DFT results

RbCdYBr6 in P312 was studied in r2SCAN-L, where its atomic volume equals 37 Å³ per atom.

TaLuS4 in C2/c was studied in GGA-PBEsol, where its atomic volume equals 20 Å³ per atom.

ZnKSb in F-43m was studied in r²SCAN, where its atomic volume equals 28 Å³ per atom. Measurements on ZnKSb (P63/mmc) find a volume of 31.24 Å³/atom (diffraction).

ordered ZnS0.4Se0.6 in I-4m2 was studied in LDA, where its atomic volume equals 21 Å³ per atom.

ordered In0.5Al0.5Ag3 in P-6m2 was studied in MACE-MPA-0 (machine-learned potential), where its atomic volume equals 18 Å³ per atom.

paraelectric barium monoaluminate was studied in PET-OMAD-S (machine-learned potential), where its atomic volume equals 15 Å³ per atom. Experimentally, it has a volume of 14.82 Å³/atom (diffraction).

Within r²SCAN, ordered Hg0.8Zn0.2S0.4Te0.6 in R3m is found to have an atomic volume of 30 Å³ per atom.

Al2S2Te in I41md was studied in HSE, where its atomic volume equals 26 Å³ per atom.

SrMg2Bi2 in I4/mmm was studied in SCAN, where its atomic volume equals 31 Å³ per atom.

Ca3SbBr3 in Pm-3m was studied in MACE-MPA-0 (machine-learned potential), where its atomic volume equals 33 Å³ per atom.

Within PET-OMAD-S (machine-learned potential), ZrCu2S3 in C2/m is found to have an atomic volume of 18 Å³ per atom.

WTeSe4 in P2/m was studied in r2SCAN+rVV10, where its atomic volume equals 25 Å³ per atom.